DFT results

## Sr2Hg4CdAl in R-3m
WC results
remark: doubtful: it includes the strain energy of another functional's geometry
formation energy: -0.39 eV/atom

## La2TiGaS6 in Fm-3m
rSCAN results
density of states within about 0.2 eV of the Fermi level: 0.541 states/eV per atom

## FeHI in P6_3/mmc
LDA results
remark: not the ground state
formation energy: 0.11 eV/atom

## Ag3SnP7 in P2_1/m, +2% biaxial strain in the (001) plane
r²SCAN results
remark: doubtful: the k-points may have missed a band edge, or a crossing of bands
electron effective mass: 0.36 m_e

## Cu6TaVSe8 in P-4m2, +2% biaxial strain in the (001) plane
GGA-PBEsol results
strain normal to the (001) plane: -0.817 %

## PbSi2C3 in Imm2, +2.4% uniaxial strain along [010]
PBEsol+D3(BJ) results
volume: 12.5 Å³/atom

## cubic BaSnO3 in Pm-3m
GGA-PBEsol results
shear modulus (Hill average): 96.78 GPa
Young's modulus (Hill average): 238.8 GPa
elastic constant C11: 280.1 GPa
elastic constant C12: 84.19 GPa
elastic constant C44: 96.00 GPa
Poisson's ratio (Hill average): 0.234
experiment: shear modulus 99.9 GPa (cubic, ceramic), Young's modulus 244 GPa (ceramic, 298 K, 95% dense), Poisson's ratio 0.221 (polycrystal, 95% dense, ultrasonic pulse-echo)

## InB4Sb5 in Cm
LDA results
formation energy: 0.42 eV/atom

## ordered Ge0.4Si0.6 in R3m
MS2 results
remark: doubtful: it includes the strain energy of another functional's geometry
formation energy: 0.04 eV/atom

## ordered GaP0.5As0.5 in P3m1, on the lattice of In2PAs
GGA-PBE results
remark: doubtful
elastic constant C44: 26.95 GPa
Poisson's ratio (Hill average): -0.023
longitudinal speed of sound in a polycrystal: 3.932 km/s
transverse speed of sound in a polycrystal: 2.812 km/s
elastic Debye temperature: 298.4 K

## Sn2ZrSiGe4 in Cm, Cm order with 0% unlike pairs
PET-OMAD-S (machine-learned potential) results
volume: 24.6 Å³/atom

## VHfTaC3 in P3m1, +0.5% biaxial strain in the (0001) plane
GGA-PBE results
volume: 11.0 Å³/atom